Simulation summary

KSnSb (P6₃mc, hexagonal)
functional: r2SCAN+rVV10
total magnetic moment per atom: 0.00 μB per atom

Pd2GaSb (Pmn21)
functional: LDA
mean atomic volume: 17.0 Å³/atom

Eu₃ErGa₂ (Pmc2₁, orthorhombic)
functional: r2SCAN
remark: 4f moments left out; the magnetic order is undecided
site magnetic moment (max.): 6.93 μ_B
μ_0M_s: 0.47 T
absolute spin polarisation at the Fermi level: 20 %
energetic preference for ferromagnetism over the lowest-lying alternative ordering: -11 meV per magnetic atom

La₃Th₅P₈ (R3̄m, rhombohedral)
functional: PBEsol, Reuss's bound at 300 K
bulk modulus in the Reuss approximation at 300 K calculated with the PBEsol functional: 101.4 GPa

MgPd₂In₂ (P3̄m1, trigonal)
functional: r2SCAN
computed bandgap: 0.00 eV

Sc₂InZrN₂ (P6₃/mmc, hexagonal)
functional: r2SCAN
computed bandgap: 0.00 eV

YTe2S (Cmcm)
functional: r2SCAN+rVV10, from the optical spectrum
ω_p,intra: 6.82 eV

Sr2RuIr4B4 (Fmmm)
functional: r2SCAN
mean atomic volume: 14.4 Å³/atom

Cs₂SrH₂F₂ (I4/mmm, tetragonal)
functional: r2SCAN+rVV10
enthalpy of formation: -1.98 eV/atom

Ba₇Be₂O₆Te₃ (R3̄m, rhombohedral)
functional: r2SCAN with independent particles and HSE06's gap, at long wavelengths
static birefringence Δn (IPA): 0.031
n(0) (IPA): 2.06

Zr₅Te₄ (I4/m, tetragonal)
functional: r2SCAN+rVV10, from the optical spectrum
ω_p,intra: 2.53 eV

BeC₄O₄ (I4̄, tetragonal)
functional: r2SCAN
r2SCAN electronic dielectric constant: 3.13

Li₅Al₃Si₂P₂ (P4̄m2, tetragonal), temperature: 300, carriers: holes, doping: 19
functional: AMSET in r2SCAN
AMSET hole drift mobility at T = 300 K: 205 cm2/V·s
AMSET thermopower at 300 K for 10¹⁹ cm⁻³ hole doping: 288 uV/K

Ba₂Ni (Pa3̄, cubic)
functional: r2SCAN
total magnetic moment per atom: 0.00 μB per atom

YSc₂ZrN₄ (R3m, rhombohedral)
functional: r2SCAN
mean atomic volume: 12.3 Å³/atom

CaMgCu₃Zn (P6̄m2, hexagonal)
functional: r2SCAN
mean atomic volume: 16.7 Å³/atom

ScH3 (Pm-3n)
functional: r2SCAN
ρ: 2.89 g/cc
decomposition energy (negative if stable): 104 meV/atom
atomization energy per atom: 3.26 eV/atom

Li₅Ti₃Ge₂B₅O₂₀ (C2, monoclinic)
functional: r2SCAN
mean atomic volume: 10.4 Å³/atom

NaCl-type praseodymium phosphide
functional: a constant relaxation time in r2SCAN with spin-orbit coupling
undoped Seebeck coefficient at 300 K: -4 uV/K
thermopower at 300 K for electron doping of 10²⁰ cm⁻³ within the constant scattering time approximation: -8 uV/K
Seebeck coefficient at 300 K and a hole concentration of 10²⁰ cm⁻³ in the constant relaxation time approximation: -1 uV/K

In₂PO₂N (Cmc2₁, orthorhombic)
functional: r2SCAN with independent particles and HSE06's gap, at long wavelengths
static birefringence Δn (IPA): 0.192
n(0) (IPA): 2.60

K₂NaBP₂ (P4/mbm, tetragonal)
functional: r2SCAN+rVV10
ρ: 1.77 g/cc
decomposition energy (negative if stable): 61 meV/atom
atomization energy per atom: 3.19 eV/atom

tetragonal CsAuI3 perovskite (I4/mmm)
functional: r2SCAN+rVV10
mean atomic volume: 40.5 Å³/atom
experiment: volume 41.49 Å³/atom (297 K, diffraction)

wurtzite-stannite Cu2CdGeS4 (Pmn21)
functional: r2SCAN, of the electrons alone, at long wavelengths
index of refraction: 2.795
birefringence: 0.127

La₂H₅ (R3̄m, rhombohedral)
functional: r2SCAN+rVV10
total magnetic moment per atom: 0.00 μB per atom

BeBr2 (P42/nmc)
functional: rev-vdW-DF2
total magnetic moment per atom: 0.00 μB per atom

Cs₂Au₂BrCl₅ (I4mm, tetragonal)
functional: r2SCAN+rVV10
enthalpy of formation: -1.26 eV/atom

CsBrF (P4/mmm, tetragonal)
functional: rev-vdW-DF2
mean atomic volume: 29.4 Å³/atom

LiLaO₂ (P4/mmm, tetragonal)
functional: r2SCAN+U
enthalpy of formation: -2.98 eV/atom

RbIn(OH)4 (C2)
functional: r2SCAN
mean atomic volume: 11.1 Å³/atom

LaIrSi3 (I4mm)
functional: PBEsol
phonon contribution to the resistivity at T = 300 K along the best-conducting axis: 24.80 micro-ohm cm
resistivity anisotropy ρ_max/ρ_min: 1.01
phonon-limited electrical resistivity at 77 K from the Ziman formula: 2.96 micro-ohm cm
temperature coefficient of the phonon-limited resistivity at 300 K: 0.39 % per K
electron mean free time in the Drude model at 300 K: 12.5 fs
Drude plasma frequency ω_p from PBEsol: 3.96 eV

Na2AgBiBr6 (R3)
functional: r2SCAN+rVV10
highest piezoelectric coupling k² for thickness-longitudinal vibration: 0.4 %
piezoelectric charge coefficient d_33 along the direction of its maximum: 8.3 pC/N
maximum longitudinal piezoelectric constant e_33: 0.12 C/m2
maximum piezoelectric voltage constant g_33: 94.0 mV m/N
hydrostatic charge constant (d_h): 5.1 pC/N
maximum shear piezoelectric coefficient: 17.3 pC/N

tellurium dioxide (TeO₂) (P2₁/c, monoclinic)
functional: r2SCAN
DOS effective mass of electrons m_de: 0.87 m0
lightest principal electron mass: 0.38 m0
electron effective mass in the heaviest direction: 1.72 m0
energy separation to the next conduction band at the CBM: 0.51 eV
hole density-of-states effective mass: 1.80 m0
m_h* along the lightest direction: 0.87 m0